Within OFR2, Zr4GaB (space group P4/mcc) is found to have a theoretical bandgap energy of 0.0 eV.
Within HSE03, Y8FeGa2 (space group C2/m) is found to have a theoretical bandgap energy of 0.0 eV.
MAX-phase Mo2GaC was studied in HSE, where its theoretical bandgap energy equals 0.0 eV. In the lab, it shows a band gap of 0 eV (MAX phase, a metal, no gap).
the ordered GeSe0.5Te0.5(11-20) surface (space group R3m) (8.2 Å thick layer) was studied in GGA-PBEsol, where its theoretical bandgap energy equals 0.6 eV.
Within LDA, the CdSn3Se4(10-10) surface (space group R-3m) (6.0 Å thick layer) (remark: doubtful: the gap is so narrow that the bands may be crossed or inverted) is found to have a theoretical bandgap energy of 0.1 eV.
Within HSE, Cu2HgSiS4 (space group I-42m) is found to have a theoretical bandgap energy of 1.5 eV.
Sc6RuSe2 (space group P-62m) was studied in HSE, where its theoretical bandgap energy equals 0.0 eV.
rock salt SrO was studied in HSE, where its theoretical bandgap energy equals 4.8 eV. In the lab, SrO (Fm-3m) shows a band gap of 5.7 eV.
A (11-20) film of CuFeSb (with a thickness of about 8 Å) was studied in HSE, where its theoretical bandgap energy equals 0.0 eV.
Within HSE12, Mg5CdS6 (space group C2/m) is found to have a theoretical bandgap energy of 3.4 eV.
Within GGA-PBEsol, the ZrNi2Ge3(001) surface (space group I4/mmm) (11.9 Å thick layer) is found to have a theoretical bandgap energy of 0.0 eV.
the PtCoGe(11-20) surface (space group P3m1) (8.1 Å thick layer) was studied in HSE12s, where its theoretical bandgap energy equals 0.0 eV.
Within HSE, the TiVO4(001) surface (space group Pmma) (9.4 Å thick layer) (remark: doubtful) is found to have a theoretical bandgap energy of 0.5 eV.
Within HSE, the VW3N4(100) surface (space group Imm2) (4.2 Å thick layer) is found to have a theoretical bandgap energy of 0.0 eV.
A (11-20) film of SrAl (about 9 Å thick, with Sn for the outermost Al) was studied in LDA, where its theoretical bandgap energy equals 0.0 eV.
Within HSE12s, the (110) surface of LaZrTe3 (space group C2/m) (7.8 Å film) is found to have a theoretical bandgap energy of 0.3 eV.
Within HISS, the Rh4Cu(110) surface (space group I4/m) (12.6 Å thick layer) is found to have a theoretical bandgap energy of 0.0 eV.
Within HSE, LaPt2Ge (space group Pnma) is found to have a theoretical bandgap energy of 0.0 eV.
Within HSE, In3Al2P2As3 (space group Imm2) is found to have a theoretical bandgap energy of 1.5 eV.
Within HSE03+SOC, the Sr2MgAg(110) surface (space group P4/mmm) (11.1 Å thick layer) is found to have a theoretical bandgap energy of 0.0 eV.
Within HSE12, a sheet of InGeTe (space group R-3m) (1-layer) is found to have a theoretical bandgap energy of 1.0 eV.
WTiO4 (space group I4_1md) was studied in PBEsol+DMFT, where its theoretical bandgap energy equals 0.0 eV.
Within HSE, the (11-20) surface of YHfP2 (space group R-3m) (5.7 Å film) is found to have a theoretical bandgap energy of 0.0 eV.
VSn2 (space group I4/mcm) was studied in HSE12s, where its theoretical bandgap energy equals 0.0 eV.
BiSbAsP (space group P1) was studied in HSE, where its theoretical bandgap energy equals 0.0 eV.
Ta5Ti6NbAl12 (space group I4/mmm) was studied in HSE, where its theoretical bandgap energy equals 0.0 eV.
the Ni3Sb(100) surface (space group I4/mmm) (5.5 Å thick layer) was studied in r²SCAN, where its theoretical bandgap energy equals 0.0 eV.
Within HSE06+D3(BJ), AsP (space group C2/m) is found to have a theoretical bandgap energy of 0.0 eV. Experimentally, AsP (alloy, Cmce) has a band gap of 0.23 eV (FTIR absorption).
Within HISS, Pd4Au4Bi (space group C2/m) is found to have a theoretical bandgap energy of 0.0 eV.
Ag2ZnTiSe4 (space group C2) was studied in AK13, where its theoretical bandgap energy equals 1.1 eV.
the Ti2PdSi2(100) surface (space group P4/mbm) (12.4 Å thick layer) was studied in r²SCAN+SOC, where its theoretical bandgap energy equals 0.0 eV.
Within AM05, ordered Cs0.25Rb0.75Au (space group R-3m) is found to have a theoretical bandgap energy of 0.5 eV.